Computed values

At the PBEsol level, Sc2GaAl2Sb5 in P1, No. 1 (Cm order with 42% unlike pairs) shows a ρ of 4.383 g/cc and a mean NN distance of 2.694 angstrom.

At the r2SCAN level, TiRuTe in F-43m, No. 216 (+4.5% biaxial strain in the (111) plane) (remark: doubtful) shows an electron band mass of 0.72 m_0.

At the PBE level, ordered Ta0.5Nb0.5Se4 in P422, No. 89 (+1.6% biaxial strain in the (001) plane) shows a relative change in the (001) interplanar spacing of -0.321 %.

According to PBE, Li2ClF in P4/mmm (+1.5% uniaxial strain along [100]) has an E(ε) − E(0) of 0.461 meV per atom and a σ_uniaxial (tensile > 0) of 1.045 GPa.

At the r2SCAN level, a two-dimensional structure of HfPt2SSe5 (remark: doubtful) shows an IP of 5.8 eV.

At the PET-OMat-S (machine-learned potential) level, B2 MgAu in Pm-3m, No. 221 shows a cell volume per atom of 18 A^3/atom. Measurements on it find a volume of 17.48 Å³/atom (diffraction).

According to PET-OMAD-S (machine-learned potential), GaBAsSb in R3m (at 7.5 GPa) has a cell volume per atom of 18 A^3/atom.

According to PBEsol, WGeSi in Cm, No. 8 (-1.2% uniaxial strain along [100]) has a cell volume per atom of 14 A^3/atom.

At the rSCAN level, NiAs-type nickel(II) sulfide (-1% biaxial strain in the (0001) plane) shows a cell volume per atom of 13 A^3/atom. As measured, unstrained NiS (P63/mmc) has a volume of 13.60 Å³/atom (diffraction).

At the PBEsol level, Sn2HfGeSi2N8 in Cm, No. 8 shows a calculated minimum direct band gap of 1.091 eV.

At the PBEsol level, BaSrZr2O6 in I-42m shows a wavenumber of the lowest-lying optical phonon at the Brillouin zone centre (negative if imaginary) of -56.51 cm⁻¹, an average high-frequency dielectric constant of 4.818, a n_avg (long-wavelength limit, mean over directions) of 2.195 and a ne − no of 0.028.

According to PBEsol, magnesium germanium phosphide in Pna21, No. 33 has a cell volume per atom of 22 A^3/atom.

At the rev-vdW-DF2 level, AuCu3-type LaPd3 (remark: doubtful) shows a DOS near EF (about ±0.2 eV) of 0.250 states/eV per atom and an average Fermi velocity of 7.301 10⁵ m/s.

At the LDA level, TaRu in P4/mmm, No. 123 (-2% biaxial strain in the (001) plane) shows a DOS near EF (about ±0.2 eV) of 0.982 states/eV per atom, an average Fermi velocity of 5.322 10⁵ m/s, an E(ε) − E(0) of 12.12 meV per atom and a half-trace of the in-plane stress tensor (compression negative) of -6.345 GPa.

At the r2SCAN level, Na4MgTe2Cl2 in I4/mmm shows an average high-frequency dielectric constant of 4.027.

According to MACE-MPA-0 (machine-learned potential), InAl2P3 in Pmm2, No. 25 has a cell volume per atom of 23 A^3/atom.

According to r2SCAN, spinel MnCr2S4 in Fd-3m (remark: not the ground state) has a mh* (harmonic average over directions) of 1.011 m_0 and a largest atomic spin magnetic moment of 4.154 μB. Experimentally, it has an ordered moment of 4.7 μB (powder, for Mn, 4.2 K, neutron diffraction).

According to revTPSS, BaAl2ZrO6 in I-42m, No. 121 has a cell volume per atom of 11 A^3/atom.

At the r²SCAN+SOC level, MgAg3 in P63/mmc, No. 194 shows a cell volume per atom of 17 A^3/atom. Measurements on MgAg3 (Pm-3m) find a volume of 17.34 Å³/atom (diffraction).

At the RPBE level, a two-dimensional structure of Sn3ICl5 shows an electron band mass of 0.47 m_0.

According to r2SCAN, Zn4SSe3 in Cm (Cm order with 46% unlike pairs) has a cell volume per atom of 22 A^3/atom.

At the PBE level, GeSi2O6 in C222, No. 21 (+1% uniaxial strain along [100]) (remark: doubtful) shows a shortest Ge–X distance (X in the first shell) of 1.760 angstrom and a longest Ge bond length in the first coordination shell of 1.760 angstrom.

At the PBEsol level, Co2Cu2Al in Imm2, No. 44 shows a DOS near EF (about ±0.2 eV) of 0.643 states/eV per atom, a near-EF spin polarization of -43.01 % and a largest atomic spin magnetic moment of 1.599 μB.

According to PBE, germanium carbide in Cm, No. 8 has a minimum distance from Ge to any other atom of 1.965 angstrom.